According to WC, cubic BZO has a longitudinal speed of sound in a polycrystal of 6.870 km/s, a transverse speed of sound in a polycrystal of 4.017 km/s and an elastic Debye temperature of 541.4 K. When BaZrO3 (Pm-3m) is measured, the Debye temperature is 544 K (from elastic constants, ultrasonic pulse echo).
According to rVV10, a neutral Ge vacancy (site 2 of 2) in GeBiSbTe4 (C2/m) (42-atom cell, from the pure elements) has a formation energy of 1.11 eV.
At the GGA-PBE level, SiGeC<sub>2</sub>O<sub>8</sub> (P1) (remark: doubtful) shows a hole mass (harmonic mean over directions) of 4.669 m_e.
At the PET-OMAD-S (machine-learned potential) level, MoHfN<sub>2</sub>O<sub>2</sub>(110) (C2/m) (7.5 Å film) (remark: doubtful: the cells may differ in a second way, such as a distortion that only some of them made, so their differences needn't come from the stated change) shows a surface energy of 0.47 J/m2.
According to GGA-PBE, a freestanding sheet of ZrHf<sub>3</sub>S<sub>4</sub>Se<sub>4</sub> (Pm) (2 layers) has a mean electron effective mass of 0.36 m_e.
According to PET-OMAD-S (machine-learned potential), Cd2Hg2Zn4P4Br3Cl (Fmm2) has a shear modulus (Hill average) of 14.93 GPa, a Young's modulus (Hill average) of 39.71 GPa, a highest zone-centre vibration of the computed cell of 383.1 cm⁻¹, an energy of mixing from CdHgZn2P2Br2 and CdHgZn2P2Cl2 in the Pmm2 structure of -0.212 meV/atom, a Poisson's ratio (Hill average) of 0.329 and a longitudinal speed of sound in a polycrystal of 3.341 km/s.
According to GGA-PBE, the (110) surface of chalcopyrite MgSiN2 (I-42d) (6.5 Å film) has an ionization energy of 5.21 eV.
According to vdW-DF, Al substituting for Zn in Mg3Zn2O5 (R-3m) (1 in 14) has a calculated widest gap near the Fermi level of 2.810 eV and a calculated gap between filled and empty levels of 0.000 eV.
According to LDA, the (010) surface of marcasite-type RuSb2 (Pnnm) (10.0 Å film) has a work function of 4.76 eV.
According to GGA-PBE, RuPt3Ni2 (C2/m) has a density of states within about 0.4 eV of the Fermi level of 1.464 states/eV per atom, a spin polarisation near the Fermi level of -12.87 % and a largest spin moment on one atom of 0.568 μB.
At the GGA-PBE level, NiRu<sub>2</sub>Si<sub>6</sub>(100) (Immm) (7.7 Å film) shows a mean distance to the nearest neighbour of 2.342 Å, a distance between the film's outermost nuclei of 5.887 Å and a shortest distance between two atoms of 2.258 Å.
At the GFN1-xTB (tight binding) level, SiC3 (P-4m2) shows a shear modulus (Hill average) of 221.7 GPa, a Young's modulus (Hill average) of 538.5 GPa, a Poisson's ratio (Hill average) of 0.214, a longitudinal speed of sound in a polycrystal of 13.71 km/s, a transverse speed of sound in a polycrystal of 8.268 km/s and an elastic Debye temperature of 1349 K.